Computed values

Q: What does PET-OMAD-S (machine-learned potential) give for cubic CdTe (space group F-43m, #216) ((001) biaxial strain, ε = -1.5%)?
A: The volume is 33.9 Å3/atom.
In the lab, unstrained CdTe (F-43m) shows a volume of 34.01 Å³/atom (diffraction).

Q: What does MEAM (force field) give for Cu3Au-type Cu3Pt ((111) biaxial strain, ε = +1.5%)?
A: The volume is 12.9 Å3/atom.

Task: estimate the vdW-DF-C09 result for HgPbO2 (space group R-3m, #166).
Answer: volume 20.1 Å3/atom

Q: What does DFT (PBEsol) give for Ba2NCl (space group R-3m, #166)?
A: The volume is 27.0 Å3/atom.

Task: estimate the r²SCAN+SOC result for IrAl3 (space group P63/mmc).
Answer: volume 15.3 Å3/atom

Task: estimate the DFT (PBEsol) result for B2 CuPd (space group Pm-3m, #221).
Answer: volume 13.0 Å3/atom
In the lab, it shows a volume of 13.34 Å³/atom (diffraction).

Q: What does DFT-LDA give for rocksalt HfC?
A: The volume is 12.0 Å3/atom.

Q: What does r2SCAN meta-GGA give for Mo2Ta (space group I4/mmm, #139)?
A: The volume is 16.3 Å3/atom.

Task: estimate the DFT (PBEsol) result for Ca3GeAs (space group Pm-3m, #221).
Answer: volume 31.9 Å3/atom

Task: estimate the SevenNet-0 (machine-learned potential) result for Cu2AgRu (space group P3m1, #156).
Answer: volume 14.0 Å3/atom

Q: What does r2SCAN meta-GGA give for LiAsH6 (space group R-3)?
A: The volume is 8.6 Å3/atom.

Task: estimate the DFT (PBE) result for 3C-SiC (space group F-43m, #216) (at p = 15 GPa).
Answer: volume 10.0 Å3/atom
Experimentally, SiC (F-43m) at ambient pressure has a volume of 10.35 Å³/atom (diffraction).

Task: estimate the SevenNet-0 (machine-learned potential) result for rocksalt HfN (space group Fm-3m, #225) (at p = 3 GPa).
Answer: volume 11.6 Å3/atom
In experiments on HfN (Fm-3m) at ambient pressure, the volume is 11.53 Å³/atom (diffraction).

Q: What does DFT (PBE) give for Ru2RhNi (space group P3m1)?
A: The volume is 13.3 Å3/atom.

Q: What does PET-OMAD-S+D3(BJ) (machine-learned potential) give for GaBNAs (space group P-6m2, #187) ((0001) biaxial strain, ε = +0.5%)?
A: The volume is 15.2 Å3/atom.

Task: estimate the DFT (PBE) result for AgLi (space group P4/mmm, #123).
Answer: volume 16.1 Å3/atom
In experiments on AgLi (Pm-3m), the volume is 15.90 Å³/atom (diffraction).

Q: What does DFT (PBE) give for antifluorite Na2Te (uniaxial [001] strain of -2%)?
A: The volume is 32.4 Å3/atom.
When unstrained Na2Te (Fm-3m) is measured, the volume is 32.60 Å³/atom (diffraction).

Task: estimate the DFT (PBE) result for IrO2 (space group P42/mnm).
Answer: volume 10.8 Å3/atom
In the lab, it shows a volume of 10.68 Å³/atom (diffraction).

Q: What does DFT (PBEsol) give for rutile SnO2 (space group P42/mnm) (-0.75% biaxial strain in the (001) plane)?
A: The volume is 12.1 Å3/atom.
As measured, unstrained SnO2 (P42/mnm) has a volume of 11.92 Å³/atom (diffraction).

Task: estimate the PET-OMAD-S (machine-learned potential) result for LaRbO2 (space group R-3m, #166).
Answer: volume 19.2 Å3/atom
Experimentally, LaRbO2 (R-3m) has a volume of 19.82 Å³/atom (diffraction).

Task: estimate the SCAN result for zincblende InP (uniaxial [111] strain of -1.5%).
Answer: volume 25.3 Å3/atom
Measurements on unstrained InP (F-43m) find a volume of 25.27 Å³/atom (diffraction).

Task: estimate the DFT (PBEsol) result for GaCuAg (space group P3m1, #156).
Answer: volume 14.7 Å3/atom

Q: What does MACE-MPA-0 (machine-learned potential) give for Ni3CdP (space group Pm-3m)?
A: The volume is 14.7 Å3/atom.

Task: estimate the DFT (PBEsol) result for B2 IrSc.
Answer: volume 16.3 Å3/atom
In experiments on it, the volume is 16.48 Å³/atom (diffraction).

Q: What does DFT-LDA give for rocksalt BaO (space group Fm-3m, #225) (at p = 3 GPa)?
A: The volume is 19.7 Å3/atom.

Q: What does AM05 give for alpha-Ti (space group P6_3/mmc, #194) ((0001) biaxial strain, ε = +0.8%)?
A: The volume is 16.9 Å3/atom.
In experiments on unstrained Ti (P63/mmc), the volume is 17.66 Å³/atom (diffraction).

Q: What does PW91 give for β-AlCo (at p = 10 GPa)?
A: The volume is 11.1 Å3/atom.

Q: What does DFT (PBE) give for AlBN2 (space group R3m) (-1% biaxial strain in the (11-20) plane)?
A: The volume is 8.3 Å3/atom.

Q: What does PET-OMat-S (machine-learned potential) give for cubic Rb2S ((110) biaxial strain, ε = +1.2%)?
A: The volume is 40.6 Å3/atom.
Experimentally, unstrained Rb2S (Fm-3m) has a volume of 37.31 Å³/atom (diffraction).

Q: What does PET-MAD-S 1.6 (machine-learned potential) give for zincblende GaSb (space group F-43m, #216)?
A: The volume is 28.9 Å3/atom.

Task: estimate the PET-OMAD-S (machine-learned potential) result for ordered Cs0.75K0.25I (space group Pm-3m, #221).
Answer: volume 53.1 Å3/atom

Task: estimate the DFT (PBE) result for NaCl-type LaS.
Answer: volume 25.6 Å3/atom
Measurements on it find a volume of 25.08 Å³/atom (diffraction).